{"compound": "Bi2 Ge1 Mg1", "space_group": "I4̄2d, #122", "method": "hybrid DFT (HSE06)", "atomic volume [Å³/atom]": 34.2}
{"compound": "Mo1 W3", "space_group": "Cmcm, #63", "method": "MACE-MPA-0 (machine-learned potential)", "atomic volume [Å³/atom]": 15.9}
{"compound": "L10 VPt", "system": "-2% biaxial strain in the (001) plane", "method": "WC", "atomic volume [Å³/atom]": 13.5, "experimental value": "unstrained VPt (P4/mmm): volume = 14.08 Å³/atom (diffraction)"}
{"compound": "Al1 C1 Cr2", "space_group": "C2/m, #12", "method": "MACE-MPA-0 (machine-learned potential)", "atomic volume [Å³/atom]": 11.0}
{"compound": "WC-type NbN", "space_group": "P-6m2", "method": "PET-OMat-S (machine-learned potential)", "atomic volume [Å³/atom]": 11.1, "experimental value": "volume = 10.44 Å³/atom (diffraction)"}
{"compound": "Ba2SrCdS4", "space_group": "Cmmm", "method": "DFT (LDA)", "atomic volume [Å³/atom]": 27.2}
{"compound": "Al4 Pt2 Ru1", "space_group": "R3̄m, #166", "method": "HSE12s+SOC", "atomic volume [Å³/atom]": 14.9}
{"compound": "V3B4", "space_group": "Immm", "system": "+1% uniaxial strain along [100]", "method": "DFT-PBEsol", "atomic volume [Å³/atom]": 8.4, "experimental value": "unstrained V3B4 (Immm): volume = 8.62 Å³/atom (295 K, diffraction)"}